rSCAN gives ordered Hf0.5Ti0.5N (P-6m2, No. 187) (under +2.25% shear between [11-20] and [1-100]) (remark: doubtful) a mean Fermi velocity of 4.236 10⁵ m/s.
When unstrained Mg3P2 (Pn-3m) is measured, the volume is 20.75 Å³/atom (diffraction). DFT-PBE gives magnesium phosphide (P-3m1, No. 164) ((0001) biaxial strain, ε = +0.5%) a volume of 20.3 Å³/atom.
SevenNet-0 (machine-learned potential) predicts that SrFePt (Imma, No. 74) has a volume of 19.4 Å³/atom.
DFT-r2SCAN gives In2AlAsBi2 (P3m1, No. 156) (P = 2 GPa) a density of states within about 0.2 eV of the Fermi level of 0.043 states/eV per atom.
DFT (LDA) predicts that β-MgCl2 (P-3m1) has a shear modulus (Hill average) of 15.34 GPa, a Young's modulus (Hill average) of 38.79 GPa, an elastic constant C11 of 77.37 GPa, an elastic constant C12 of 20.14 GPa and an elastic constant C13 of 11.41 GPa.
DFT-r2SCAN gives Hf2TiGeO8 (Cm, No. 8) a computed band gap of 3.46 eV.
DFT-PBEsol gives ordered In0.75Al0.25N (Pm, No. 6) ((100) biaxial strain, ε = -1.5%) a mean electron effective mass of 0.07 m_e.
DFT-PBE predicts that CdB2HfO6 (R-3, No. 148) has a hole mass (harmonic mean over directions) of 1.181 m_e.
DFT-PBE predicts that BaSrPd4Sb4 (C2/m) has a volume of 24.9 Å³/atom.
MACE-MPA-0 (machine-learned potential) predicts that a sheet of HfSTe (+0.5% biaxial strain in its plane) has a lowest optical phonon at the zone centre (negative if imaginary) of 96.23 cm⁻¹.
DFT-PBE predicts that TaWCN (Pmm2, No. 25) has a density of states within about 0.2 eV of the Fermi level of 0.091 states/eV per atom.
DFT-PBEsol gives PbSrHf2O6 (P4/mmm) a formation energy of -2.95 eV/atom.